DFT results

Crystal	Space group	Functional	Theoretical E_gap [eV]	experimental value
Li2W2O7 (lithium ditungstate)	C2	r2SCANh	3.74	Li2W2O7 (P-1): optical gap = 4.03 eV (powder, absorption onset in UV-Vis diffuse reflectance)
AgSbSe	Pnma	HSE	0.61	-
PtI2 (platinum diiodide)	Pmna	r²SCAN	0.23	-
Rb3As4OCl6F7	P1	HSE	5.05	-